First-principles data

| formula | space group | case | theory | remark | result | measured |
|---|---|---|---|---|---|---|
| monoclinic Sr₂SiS₄ | P2₁, #4 | - | HSE06 | - | calculated band gap 4.09 eV | Sr2SiS4 (P21/m): optical gap 4.35 eV (roughly, the onset of absorption, at an unstated temperature, by diffuse reflectance, on a powder) |
| orthorhombic Li₄Fe₂Zr₂O₉ | Cmmm, #65 | compare: mixture | LDA against the same mixture relaxed again | - | energy in LDA above the mixture of its competing phases 56 meV per atom | - |
| EuHCl | P4/nmm | - | r2SCAN | - | bulk modulus 45 GPa | - |
| monoclinic CrMn₂FeP₄ | Cc, #9 | - | r2SCAN | - | net magnetic moment 0.79 μB/atom | - |
| triclinic Cd₂Mn₅Fe₂S₁₀ | P1, #1 | - | r²SCAN+rVV10 | - | largest atomic moment 4.10 μB; magnetisation 0.00 T; lead of parallel spins over the best other order -296 meV per magnetic atom | - |
| monoclinic Ca₂AlSbO₆ | P2₁/c, #14 | - | AFQMC on the volume (against r²SCAN) | - | correction by AFQMC to the volume 0.1 % | - |
| monoclinic UTe₂I₂ | C2/m, #12 | - | r²SCAN+rVV10 | - | net magnetic moment 0.00 μB/atom | - |
| orthorhombic Sc₃Zr₅Co₄Si₈ | Pmm2, #25 | - | r2SCAN | - | volume 15.8 Å³/atom | - |
| hexagonal ScNi₃Rh₃B₃ | P6₃mc, #186 | - | r2SCAN | - | net magnetic moment 0.00 μB/atom | - |
| orthorhombic LiGdSiTe₄ | Pnma, #62 | - | r2SCAN | - | formation energy -0.84 eV/atom | - |
| monoclinic NbNCl | P2₁/m, #11 | - | r²SCAN+rVV10 | - | density 4.53 g/cm³; cohesive energy 5.71 eV/atom; states at Fermi level 0.16 per eV per atom | - |
| monoclinic NaBS₂O₈ | P2/c, #13 | - | r²SCAN+rVV10 | - | formation energy -1.80 eV/atom | - |
| monoclinic CsVTe₂ | C2/m, #12 | - | r²SCAN+rVV10 | the magnetic order is undecided | largest atomic moment 2.03 μB; magnetisation 0.00 T; lead of parallel spins over the best other order -0.4 meV per magnetic atom | - |
| rhombohedral Ni₂Se₃S | R-3, #148 | spin polarization neglected | r²SCAN+rVV10 | - | shear modulus 38.1 GPa; Young's modulus 102 GPa | - |
| tetragonal Bi₂PdO₄ | P4mm, #99 | - | r²SCAN+rVV10 | - | net magnetic moment 0.00 μB/atom | - |
| Na4FeO3 | Cmc21 | - | r2SCAN | - | net magnetic moment 0.00 μB/atom | - |
| tetragonal URh₂As₂ | P4/nmm, #129 | - | r2SCAN | - | formation energy -0.79 eV/atom | - |
| rhombohedral AgBiSe2 | R-3m | - | r²SCAN+rVV10 | - | volume 24.4 Å³/atom | volume 24.77 Å³/atom (diffraction) |
| orthorhombic SrCaCdP₂ | Cmc2₁, #36 | - | HSEsol | - | net magnetic moment 0.00 μB/atom | - |
| cubic K₂Te | Fm-3m, #225 | - | r2SCAN | - | volume 45.6 Å³/atom | volume 45.15 Å³/atom (diffraction) |
| tetragonal MgFe₅As₃ | P4/nmm, #129 | - | r2SCAN | - | volume 14.7 Å³/atom | - |
| orthorhombic NaTcH₈ | Amm2, #38 | - | r2SCAN | - | density 2.44 g/cm³; cohesive energy 2.64 eV/atom | - |
| hexagonal LuAgIn | P-62m, #189 | - | r2SCAN | - | density 10.00 g/cm³; cohesive energy 3.63 eV/atom; states at Fermi level 0.28 per eV per atom | - |
| monoclinic Lu₂BeO₄ | P2₁, #4 | - | r2SCAN | - | formation energy -3.45 eV/atom | - |
| orthorhombic BaMgF₄ | Cmc2₁, #36 | - | HSE06 | - | calculated least direct gap 9.33 eV | optical gap 9.5 eV (absorption onset from transmission and excitation spectra) |
| monoclinic Hg₂B₂O₅ | C2/c, #15 | - | r²SCAN+rVV10 | - | formation energy -1.59 eV/atom | - |
| cubic Mn₇VO₁₂ | F-43m, #216 | - | r2SCAN | - | density 4.81 g/cm³; energy above competing phases 86 meV/atom; cohesive energy 5.15 eV/atom; states at Fermi level 0.25 per eV per atom | - |
| monoclinic ZnMn₃O₂Cl₄ | C2, #5 | - | r²SCAN+U+rVV10 | - | net magnetic moment 0.00 μB/atom | - |
| tetragonal LiVN₂ | I-42d, #122 | - | r²SCAN+rVV10 | - | volume 11.1 Å³/atom | - |
| monoclinic SnP₂Se₆ | C2, #5 | - | r2SCAN | - | electronic permittivity by r2SCAN 7.85 | - |
| Sc3BeZn2Al3 | C2/m | - | r2SCAN | - | density 3.93 g/cm³; cohesive energy 3.70 eV/atom; states at Fermi level 0.76 per eV per atom | - |
| monoclinic CsBiP₂S₆ | P2₁, #4 | - | r²SCAN+rVV10 | - | net magnetic moment 0.00 μB/atom | - |